First-principles data

r2SCAN+rVV10 run on wurtzite AlN alloyed with Ca and Hf at 8.33% and 8.33% of the cation sites, respectively, (0001) film, equibiaxial strain +1%, one SQS realization, cell contents Al40Ca4Hf4N48 (remark: not checked against measurements) finished: lattice constant a = 3.235 Å, lattice constant c = 5.002 Å
r2SCAN+rVV10 run on wurtzite AlN alloyed with In at 8.33% of the cation sites, (0001) film, equibiaxial strain -2%, one SQS realization, cell contents Al44In4N48 (remark: not checked against measurements) finished: lattice constant a = 3.076 Å, lattice constant c = 5.092 Å
r²SCAN run on Ba3Pb5 (Cmcm), cell setting with b < a < c finished: lattice constant a = 11.304 Å, lattice constant b = 9.237 Å, lattice constant c = 11.458 Å; vs experiment: a = 11.154, b = 9.053, c = 11.38 Å (diffraction, on the paper's own axes)
r²SCAN run on face-centered cubic random alloy of composition Ag0.75Pd0.25 finished: lattice constant a = 4.050 Å, mean Ag-Ag bond length = 2.876 Å, mean Ag-Pd bond length = 2.849 Å, mean Pd-Pd bond length = 2.848 Å
r²SCAN run on Mg4Rh7As6 (Im-3m) finished: lattice constant a = 8.085 Å; vs experiment: a = 8.066 Å (X-ray diffraction)
PBEsol run on a (001) superlattice of rutile TiO2 and ZrO2, 3 and 1 cation planes in turn, stress-free, space group Imma, the ideal rutile cell's axes a ≤ b (remark: not checked against measurements) finished: lattice constant a = 4.672 Å, lattice constant b = 4.672 Å, lattice constant c = 3.029 Å, volume per formula unit = 33.04 Å³, largest deviation of a cell angle from 90° = 1.5 degrees
r²SCAN run on B3-type AlN with cation-site occupancies of 8.33% Mg and 8.33% Ti, zero stress, one Al40Mg4Ti4N48 special quasirandom structure (SQS) (remark: not checked against measurements) finished: lattice constant a = 4.415 Å
LDA run on rocksalt-structured AlN with 25% of its cation sites taken by Ca and 25% by Ti, zero stress, one Al24Ca12Ti12N48 special quasirandom structure (SQS) (remark: not checked against measurements) finished: lattice constant a = 4.280 Å
PBEsol run on B2 ZrRu finished: lattice constant a = 3.232 Å; vs experiment: a = 3.253 Å (diffraction)
PBEsol run on planar-constrained hexagonal h-AlN with 29.2% of the cations replaced by Sc, zero stress, one Al34Sc14N48 special quasirandom structure (SQS) finished: lattice constant a = 3.416 Å, lattice constant c = 4.259 Å
PBEsol run on Ruddlesden–Popper (RP) compound Ca3Ti2O7, (001) film at +2% biaxial strain, space group Cmc21, the ideal Ruddlesden-Popper cell's axes a ≤ b (remark: not checked against measurements) finished: lattice constant a = 3.903 Å, lattice constant b = 3.903 Å, lattice constant c = 18.915 Å, volume per formula unit = 144.09 Å³, mean bond angle at the anions that join octahedra = 155.8 degrees
r2SCAN+rVV10 run on cation-deficient wurtzite Al0.75Sc0.25N with 4.17% of cation sites vacant to compensate Zr on 12.5% of cation sites, zero stress, one Al28Sc12Zr6N48 special quasirandom structure (SQS) (remark: not checked against measurements) finished: lattice constant a = 3.333 Å, lattice constant c = 4.855 Å
r²SCAN run on wurtzite Al0.67Sc0.33N with Zn on 8.33% of the cation sites and O on 8.33% of the anion sites, stress-free, one quasi-random Al28Sc16Zn4N44O4 cell (remark: not checked against measurements) finished: lattice constant a = 3.286 Å, lattice constant c = 4.969 Å
r²SCAN run on Al0.67Sc0.33N:Be,O (layered hexagonal, planarity enforced, Be = 8.33% of cations, O = 8.33% of anions), zero stress, one Al28Sc16Be4N44O4 special quasirandom structure (SQS) (remark: not checked against measurements) finished: lattice constant a = 3.392 Å, lattice constant c = 4.341 Å
r²SCAN run on wurtzite ZnO alloyed with Mg at 33.3% of the cation sites, (0001) film, equibiaxial strain -2%, one SQS realization, cell contents Zn32Mg16O48 (remark: not checked against measurements) finished: lattice constant a = 3.182 Å, lattice constant c = 5.278 Å
LDA run on a (100) superlattice of rutile TiO2 and GeO2, 5 and 1 cation planes in turn, stress-free, space group P2/m, the ideal rutile cell's axes (remark: not checked against measurements) finished: lattice constant a = 4.534 Å, lattice constant b = 4.527 Å, lattice constant c = 2.906 Å, volume per formula unit = 29.82 Å³, largest deviation of a cell angle from 90° = 0.2 degrees
r2SCAN+rVV10 run on polar o-HfO2 with 3.12% of the cations replaced by Sr and 1.56% of the O sites left vacant as compensation, (111) film, equibiaxial strain +2%, one SQS realization, cell contents Hf31SrO63 (remark: not checked against measurements) finished: lattice constant a = 5.290 Å, lattice constant b = 5.065 Å, lattice constant c = 5.099 Å
HSE06 run on Ge-doped polar orthorhombic Hf0.5Zr0.5O2 (Pca2₁) with Ge on 3.12% of cation sites, zero stress, one Zr16Hf15GeO64 special quasirandom structure (SQS) (remark: not checked against measurements) finished: lattice constant a = 5.271 Å, lattice constant b = 5.035 Å, lattice constant c = 5.066 Å
r²SCAN run on La2Au (Pnma), cell setting with b < a < c finished: lattice constant a = 7.477 Å, lattice constant b = 5.178 Å, lattice constant c = 9.493 Å; vs experiment: a = 7.506 Å (single crystal, 295 K, single-crystal X-ray diffraction, on the paper's own axes)
PBEsol run on polar o-HfO2 with 3.12% of the cations replaced by Cd and 1.56% of the O sites left vacant as compensation, zero stress, one Hf31CdO63 special quasirandom structure (SQS) (remark: not checked against measurements) finished: lattice constant a = 5.230 Å, lattice constant b = 5.018 Å, lattice constant c = 5.061 Å
r2SCAN+rVV10 run on perovskite (CaTiO3)_8 cell with Ti occupying 1 of the Ca positions and 1 more left vacant, lowest arrangement found, stress-free, space group Pmm2, pseudocubic axes a ≤ b ≤ c (remark: not checked against measurements) finished: lattice constant a = 3.741 Å, lattice constant b = 3.771 Å, lattice constant c = 3.869 Å, volume per formula unit = 54.58 Å³, mean bond angle at the anions that join octahedra = 149.7 degrees
PBEsol run on wurtzite AlN alloyed with Ca and Si at 16.7% and 16.7% of the cation sites, respectively, (0001) film, equibiaxial strain 0%, one SQS realization, cell contents Al32Ca8Si8N48 (remark: not checked against measurements) finished: lattice constant a = 3.187 Å, lattice constant c = 5.080 Å
r²SCAN run on LaB6 (Pm-3m) finished: lattice constant a = 4.153 Å; vs experiment: a = 4.15 Å (D2_1 (CaB6 type))
PBEsol run on polar orthorhombic (Pca21) HfO2, cell relaxed to zero stress finished: lattice constant a = 5.228 Å, lattice constant b = 5.018 Å, lattice constant c = 5.042 Å